| formula | symmetry | system | method | V/N [A^3/atom] | experiment |
|---|---|---|---|---|---|
| TiV3In2C2 | P3m1 | - | r2SCAN+D3(BJ) | 13.4 | - |
| HgInAsSe | R3m | - | PET-OMat-S (machine-learned potential) | 30.3 | - |
| Co5CuAl6 | Cmmm | - | EAM (force field) | 13.2 | - |
| TiCr2VC2 | P63/mmc | - | PET-OMat-S (machine-learned potential) | 10.7 | - |
| CaIn5O8 | F-43m | - | MACE-MPA-0 (machine-learned potential) | 14.8 | - |
| Ba2CdP2 | Cmc21 | - | DFT-r2SCAN | 30.8 | - |
| YCr3Ga2 | P6/mmm | - | DFT-PBE | 16.9 | - |
| bismuth (Bi) | Pnma | relaxed from P21/m | DFT-PBEsol | 33.2 | Bi (R-3m): volume 35.38 Å³/atom (diffraction) |